Simulation summary

| formula | symmetry | case | method | atomic volume [Å³/atom] | experiment |
|---|---|---|---|---|---|
| body-centered cubic elemental barium | - | - | revTPSS | 62 | volume 63.44 Å³/atom (300 K, diffraction) |
| Ta2Co | I4/mcm | - | PBE | 16 | volume 15.49 Å³/atom (diffraction) |
| cadmium monoxide | Fm-3m, no. 225 | at 8 gigapascals | r2SCAN | 13 | CdO (Fm-3m) at ambient pressure: volume 12.94 Å³/atom (diffraction) |
| TiRuNiSi2 | I-4m2 | - | PBEsol | 14 | - |